GFN1-xTB (tight binding) gives hexagonal diamond Si a volume of 22.0 Å³ per atom. Measurements on Si (Fd-3m) find a volume of 20.02 Å³/atom (298 K, diffraction).